Compound	Symmetry	Functional	Volume [Å³/atom]	lab value
ZrF4	I4/mmm	DFT-r2SCAN	13.5	ZrF4 (P42/m): volume 12.04 Å³/atom (293 K, diffraction)
KCrSnO4	Pm, monoclinic	r2SCAN+U	14.8	-